According to DFT (r2SCAN), lead telluride (PbTe) in P63/mmc has an atomic volume of 35.4 Å3/atom. Experiment gives PbTe (Fm-3m) a volume of 33.61 Å³/atom (298 K, diffraction).
At the DFT (r2SCAN) level, cotunnite HfO2 in Pnma shows an ε(0) of 26.3. In experiments on HfO2 (phase not stated), the static permittivity is 25 (gate dielectric).
According to DFT-PBEsol, ScB2C2 in I4/mcm (remark: without LO-TO splitting) has a maximum zone-center phonon frequency (no LO-TO splitting) of 1411 cm^-1.
At the r2SCAN+D3(BJ) level, Hf3S2 in I4/mmm shows an E_f of -1.36 eV atom⁻¹.
According to DFT-PBEsol, Ti2HgZnO6 in R3 (-1.2% [0001] uniaxial strain) has a strain energy of 0.800 meV/atom and a longitudinal stress in uniaxial tension (+) or compression (−) of -1.925 GPa.
According to PET-MAD-S 1.6 (machine-learned potential), Cs3NaSe in Pm-3m (remark: without LO-TO splitting) has a maximum zone-center phonon frequency (no LO-TO splitting) of 89 cm^-1.
At the hybrid DFT (HSE06) level, Mn4Mg4Si3Ge in I4mm (remark: not the ground state) shows a theoretical bandgap energy of 0.00 eV.
According to HSEsol, GaNi2Pd in P4/mmm has an atomic volume of 12.4 Å3/atom.
According to PET-OMAD-S (machine-learned potential), Zr3ScN in Pm-3m has an atomic volume of 18.3 Å3/atom.
At the MACE-MPA-0+D3(BJ) (machine-learned potential) level, α-antimony telluride (+1.6% [1-100] uniaxial strain) shows an atomic volume of 31.6 Å3/atom. In the lab, unstrained Sb2Te3 (R-3m) shows a volume of 31.97 Å³/atom (302 K, diffraction).
According to DFT-PBEsol, MgPtCu2 in P4/mmm has a near-Fermi-level density of states (DOS, window half-width ≈ 0.4 eV) of 0.218 states/eV per atom and a maximum phonon frequency at Γ (simulation cell) of 326.4 cm^-1.
According to DFT (r2SCAN), AuCoO2 in P63/mmc has an E_f of -0.94 eV atom⁻¹.
According to HISS, Al6WNbNi4 in C2/m (keeping the Ti4NbWAl6 lattice) has a theoretical bandgap energy of 0.00 eV.
At the DFT (LDA) level, AgCu3Br4Cl4 in C2/m (remark: doubtful) shows an atomic volume of 21.0 Å3/atom.
According to MS-PBEl, Pb4ZrHf3Y4 in C2/m (remark: doubtful: it includes the strain energy of another functional's geometry) has an E_f of -0.43 eV atom⁻¹.
According to DFT (LDA), PtAsS in Pmn21 has an E_f of -0.47 eV atom⁻¹.